Simulation summary

tetragonal Ca$_{2}$ZnN$_{2}$ [I4/mmm, No. 139], +0.8% (001) biaxial strain by HSE06@PBE -> computed band gap 1.9 eV; vs measured: unstrained Ca2ZnN2 (crystalline Ca2ZnN2, I4/mmm): band gap 1.6 eV (powder)
CuAu-ordered Ga$_{0.5}$Al$_{0.5}$As, uniaxial [100] strain of -1.5% by PBE+D3(BJ) -> mean electron mass 0.15 m_e
Cu2InGaS4 [I-4], -1.5% biaxial strain in the (001) plane by LDA (remark: doubtful: the gap is so narrow that the bands may be inverted) -> mean electron mass 0.05 m_e
monoclinic Na$_{2}$MnSnTe$_{4}$ [Cm, No. 8] by LDA (remark: doubtful: it includes the strain energy of another functional's geometry) -> energy of formation -0.3 eV/atom